## intermetallic Cd2AuAg in Fm-3m
r2SCAN results
density: 11.75 g/cm3
nearest-neighbor distance averaged over all atoms: 2.897 angstrom
lattice parameter a: 6.689 angstrom
Cd-site bond length averaged over the 8 nearest neighbours: 2.897 angstrom
observed: a = 6.646 Å (diffraction)

## Cl1 S1 Tb1 in P4/nmm
PBEsol+U results
calculated bandgap energy: 0.00 eV

## intermetallic Ta2Fe in P-3m1, at 2.5 GPa
HSE06 results
calculated bandgap energy: 0.00 eV

## cesium rubidium lead bromide CsRb3Pb4Br12 in Pm
r2SCAN results
average high-frequency dielectric constant: 3.679
long-wavelength refractive index n∞ averaged over polarisation directions: 1.918

## intermetallic BaPt3Ga4 in P4/mmm
PBEsol results
bulk elastic modulus: 102 GPa

## sodium lithium beryllium sulfide NaLiBeS2 in Ima2
r2SCAN results
cell volume per atom: 16.7 Å^3/atom

## intermetallic Mo3Sn in Pm-3n, on the lattice of Mo3Al
HSE06 results
calculated bandgap energy: 0.00 eV

## calcium nickel phosphide CaNi2P4 in I4/mmm
SevenNet-0 (machine-learned potential) results
remark: without LO-TO splitting
maximum zone-center phonon frequency (no LO-TO splitting): 472 1/cm

## ordered PdIn0.5Al0.5 in Fm-3m
PBEsol results
intrinsic resistivity at 300 K: 11.2 μΩ·cm

## CaSnTi2O6 in Amm2
PET-OMAD-S (machine-learned potential) results
remark: without LO-TO splitting
maximum zone-center phonon frequency (no LO-TO splitting): 812 1/cm

## O6 Si2 Ti1 in P-31m
SevenNet-0 (machine-learned potential) results
cell volume per atom: 8.9 Å^3/atom

## SiC in Cmmm, at 6 GPa
r2SCAN+D3(BJ) results
distance from carbon to the furthest atom in its first coordination sphere: 1.365 angstrom
change in cell volume: -5.013 %